Simulation summary

Crystal & Symmetry & Case & measured & Functional & Remark & Result \\
\hline
Ga₃TeSeS & - & sheet, ε_biax = +1.5% in plane & - & LDA & - & E_vac − E_CBM 4.23 eV \\
orthorhombic HfZr₂TaO₈ & C222 & - & - & r2SCAN & doubtful: it includes the strain energy of another functional's geometry & E_f -3.50 eV per atom \\
tetragonal Cd₂ZnSe₃ & I4̄m2 & - & - & PBEsol & - & lowest Γ-point phonon frequency excluding acoustic modes (imaginary reported as negative) 41.36 cm-1 \\
orthorhombic BaPbHf₂O₆ & Pmm2 & - & - & PBEsol & - & calculated density 9.324 g/cm³; lattice constant a 4.139 Å; lattice parameter c 4.151 Å \\
Heusler VCo₂Sn & - & - & - & WC & - & density of states within about 0.2 eV of the Fermi energy 0.972 states/eV per atom; average vF 1.610 10⁵ m/s; spin polarization around the Fermi energy 79.00 %; largest atomic spin magnetic moment 1.063 Bohr magnetons \\
cubic La₂MnFeO₆ & Fm3̄m & - & - & PET-OMat-S (machine-learned potential) & - & incompressibility 113 GPa \\
trigonal lanthanum yttrium oxide & P3m1 & - & - & PBE & - & elastic stiffness constant C33 141.1 GPa; elastic stiffness constant C44 62.35 GPa; VRH Poisson's ratio 0.383; vL (polycrystal) 5.183 km s⁻¹; transverse sound velocity vt of the polycrystalline aggregate 2.261 km s⁻¹; Debye temperature from elastic constants 306.7 K \\
hexagonal AuNiO₂ & P6₃/mmc & under uniaxial strain of +1.5% in the [11̄00] direction & - & LDA & - & calculated E_gap 0.00 eV \\
ZrTi2NiSi4 & Pmm2 & - & - & PET-OMat-S (machine-learned potential) & - & E_f -0.46 eV per atom \\
BaAl4 & I4/mmm & +4.5% biaxial strain in the (001) plane, other dimensions held & - & PBE & - & density of states within about 0.2 eV of the Fermi energy 0.321 states/eV per atom \\
RbMnPdF5 & Imma & - & - & PBE+U & - & lattice constant a 6.521 Å; cell parameter along the b axis 7.710 Å; lattice parameter c 10.86 Å \\
monoclinic lead tellurite & P2₁/m & - & PbTeO3 (C2/c): volume 17.79 Å³/atom (diffraction) & SevenNet-0 (machine-learned potential) & - & average volume per atom 18.1 Å³ per atom \\
TiSi3O8 & P-6m2 & P-6m2 order with 50% unlike pairs & - & r2SCAN & doubtful: it includes the strain energy of another functional's geometry & total energy with respect to the P3m1 configuration with 50% unlike-atom pairs 0.244 meV per atom \\
cubic NiFe & Pm3̄m & 2.5 GPa & NiFe (P4/mmm) at ambient pressure: volume 11.49 Å³/atom (diffraction) & EAM (force field) & - & average volume per atom 11.3 Å³ per atom \\
tetragonal PdCoSi₂ & P4/mmm & - & - & MACE-MPA-0 (machine-learned potential) & doubtful: it relaxed to a cell whose proportions differ from the given one's by over 8% & lowest Γ-point phonon frequency excluding acoustic modes (imaginary reported as negative) -67.60 cm-1 \\
orthorhombic TlMnHfF₇ & Cmcm & - & - & r2SCAN & - & largest atomic spin magnetic moment 4.650 Bohr magnetons \\
rock-salt magnesium oxide & - & under uniaxial strain of +3% in the [111] direction & unstrained MgO (Fm-3m): density 3.58 g/cm³ (Irtran 5); unstrained MgO (periclase, Fm-3m): a = 4.2 Å (fully sintered) & PBE & - & lattice constant a 4.286 Å; calculated density 3.402 g/cm³; mean nearest-neighbour distance 2.143 Å; minimum first-shell distance around Mg 2.143 Å; distance from Mg to its farthest first-shell neighbor 2.143 Å; average strain perpendicular to the loading direction -0.363 % \\
orthorhombic Pd₃Ni₃Sn₂ & Pmm2 & - & - & SevenNet-l3i5 (machine-learned potential) & - & lowest Γ-point phonon frequency excluding acoustic modes (imaginary reported as negative) 86.55 cm-1 \\
SiGe & Pmma & - & - & GW (G₀W₀@PBE) & - & calculated min. direct gap 1.085 eV \\
tetragonal SrAl₂HfO₆ & I4̄2m & - & - & r2SCAN & - & E_f -3.36 eV per atom \\
orthorhombic In₄N₃As & Amm2 & - & - & PBE & - & average volume per atom 19.1 Å³ per atom \\
trigonal FePtCo & P3m1 & - & - & PET-OMat-S (machine-learned potential) & without LO-TO splitting & highest Γ-point phonon frequency 255 cm-1 \\
hexagonal NbPbS₂ & P6₃/mmc & - & - & PBEsol & - & calculated E_gap 0.00 eV \\
wurtzite GaAs & P63mc & - & GaAs (P63mc): highest zone-centre phonon 267 cm⁻¹ (nanostructure, Raman scattering at room temperature) & PBE & without LO-TO splitting & highest Γ-point phonon frequency 253 cm-1 \\